Calculated properties

With DFT (r2SCAN), we obtain for ordered GaP0.5As0.5 (Cm, monoclinic) (-2% (100) biaxial strain) a cell parameter a of 13.10 Å, a unit-cell parameter b of 3.851 Å, a unit-cell edge length c of 10.89 Å, a theoretical density of 4.891 g cm⁻³, a nearest-neighbor distance averaged over all atoms of 2.360 Å and a shortest P–neighbor distance in the first coordination shell of 2.339 Å.
Calculations on moissanite-6H (CSi) with DFT-PBE yield a cell parameter a of 3.095 Å, a unit-cell edge length c of 15.19 Å, a theoretical density of 3.172 g cm⁻³, a nearest-neighbor distance averaged over all atoms of 1.895 Å and a minimum Si–neighbor distance d_min of 1.894 Å. As measured, CSi (P63mc) has a = 3.073, c = 15.07 Å (α, 6H) and a density of 3.2 g/cm³ (α (6H)).
Calculations on InAl2GaPAs3 (Pm) with DFT-PBEsol yield a cell parameter a of 5.697 Å, a unit-cell parameter b of 4.039 Å, a unit-cell edge length c of 8.113 Å, a theoretical density of 4.396 g cm⁻³, a nearest-neighbor distance averaged over all atoms of 2.435 Å and a β (conventional cell) of 90.08 deg.
With PBE+D3(BJ), we obtain for ordered PtS0.5Se1.5 (P3m1, trigonal) (-1.2% uniaxial deformation along [11-20]) a cell parameter a of 3.724 Å, a unit-cell edge length c of 9.600 Å, a theoretical density of 9.571 g cm⁻³, a nearest-neighbor distance averaged over all atoms of 2.483 Å, a shortest Pt–neighbor distance in the first coordination shell of 2.436 Å and a maximum distance from Pt to its first-shell neighbors of 2.517 Å.
Calculations on B3In2N3Sb2 (Cm, monoclinic) (pressure: 5 GPa) with DFT-PBE yield a cell parameter a of 10.52 Å, a unit-cell parameter b of 3.508 Å, a unit-cell edge length c of 8.740 Å, a theoretical density of 5.668 g cm⁻³, a nearest-neighbor distance averaged over all atoms of 1.740 Å and a mean radius of the first coordination shell around the antimony site of 2.385 Å.
Calculations on fluorite-type In2Pt (pressure: 4 GPa) with DFT-PBEsol yield a cell parameter a of 6.303 Å, a theoretical density of 11.27 g cm⁻³, a nearest-neighbor distance averaged over all atoms of 2.729 Å, a shortest In–neighbor distance in the first coordination shell of 2.729 Å, a maximum distance from In to its first-shell neighbors of 2.729 Å and a volume strain εV of -3.288 %. Experimentally, In2Pt (C1 (fluorite or antifluorite type), Fm-3m) at ambient pressure has a = 6.35 Å. Experimentally, In2Pt (damiaoite, Fm-3m) at ambient pressure has a density of 10.94 g/cm³ (given as specific gravity).
With DFT-PBE, we obtain for BePdF6 (R-3) (-3.6% biaxial strain in the (0001) plane) a cell parameter a of 4.641 Å, a unit-cell edge length c of 13.03 Å, a theoretical density of 4.704 g cm⁻³, a nearest-neighbor distance averaged over all atoms of 1.783 Å, a shortest Be–neighbor distance in the first coordination shell of 1.760 Å and a maximum distance from Be to its first-shell neighbors of 1.760 Å.
With rev-vdW-DF2, we obtain for Pt4Se4Te6Ti (P3m1, trigonal) (+1.2% (0001) biaxial strain) a cell parameter a of 3.956 Å, a unit-cell edge length c of 26.46 Å, a theoretical density of 8.842 g cm⁻³, a nearest-neighbor distance averaged over all atoms of 2.667 Å, a shortest Te–neighbor distance in the first coordination shell of 2.661 Å and a maximum distance from Te to its first-shell neighbors of 2.809 Å.
With DFT (r2SCAN), we obtain for LiNbO3-type FeInO3 (R3c, rhombohedral) (remark: not the ground state) a cell parameter a of 5.302 Å, a unit-cell edge length c of 14.14 Å, a theoretical density of 6.330 g cm⁻³ and a nearest-neighbor distance averaged over all atoms of 1.978 Å.
With DFT-PBEsol, we obtain for GeO7Sc2Si (Cm, monoclinic) (+0.8% (001) biaxial strain) a cell parameter a of 6.514 Å, a unit-cell parameter b of 8.673 Å, a unit-cell edge length c of 4.789 Å, a theoretical density of 3.809 g cm⁻³, a nearest-neighbor distance averaged over all atoms of 1.754 Å and a shortest Si–neighbor distance in the first coordination shell of 1.612 Å.
Calculations on SnGe2Se3 (P-3m1) (+0.5% biaxial strain in the (0001) plane) with DFT-PBE yield a cell parameter a of 4.114 Å, a unit-cell edge length c of 10.02 Å, a theoretical density of 5.662 g cm⁻³, a nearest-neighbor distance averaged over all atoms of 2.882 Å, a shortest Sn–neighbor distance in the first coordination shell of 2.999 Å and a maximum distance from Sn to its first-shell neighbors of 2.999 Å.
Calculations on SnSi2O6 (C2) (-1.5% uniaxial strain along [100]) with DFT-PBEsol yield a cell parameter a of 9.063 Å, a unit-cell parameter b of 4.878 Å, a unit-cell edge length c of 5.709 Å, a theoretical density of 3.565 g cm⁻³, a nearest-neighbor distance averaged over all atoms of 1.661 Å and a shortest O–neighbor distance in the first coordination shell of 1.622 Å.
Calculations on the cadmium zinc gallium oxide CdZnGa4O8 (F-43m, cubic) (pressure: 10 GPa) with DFT-PBEsol yield a cell parameter a of 8.362 Å, a theoretical density of 6.641 g cm⁻³, a nearest-neighbor distance averaged over all atoms of 1.970 Å, a shortest O–neighbor distance in the first coordination shell of 1.956 Å, a maximum distance from O to its first-shell neighbors of 2.063 Å and a volume strain εV of -4.886 %.
With DFT-PBEsol, we obtain for ordered PdGe0.5Si0.5 (Pmc21, orthorhombic) (-1.5% (001) biaxial strain) a cell parameter a of 3.466 Å, a unit-cell parameter b of 6.054 Å, a unit-cell edge length c of 5.724 Å, a theoretical density of 8.672 g cm⁻³, a nearest-neighbor distance averaged over all atoms of 2.453 Å and a shortest Si–neighbor distance in the first coordination shell of 2.426 Å.
With DFT-PBEsol, we obtain for GeSi7 (P3m1) a cell parameter a of 3.843 Å, a unit-cell edge length c of 12.71 Å, a theoretical density of 2.751 g cm⁻³ and a nearest-neighbor distance averaged over all atoms of 2.358 Å.
With DFT (r2SCAN), we obtain for CaCH2O3Cl (C2/m) (-1% biaxial strain in the (001) plane) a cell parameter a of 9.707 Å, a unit-cell parameter b of 7.260 Å, a unit-cell edge length c of 6.905 Å, a theoretical density of 2.458 g cm⁻³, a nearest-neighbor distance averaged over all atoms of 1.408 Å and a shortest Ca–neighbor distance in the first coordination shell of 2.419 Å. When CaCH2O3Cl (C2/m) is measured, b = 7.38 Å (single crystal, 297 K, single-crystal X-ray diffraction, on the paper's own axes).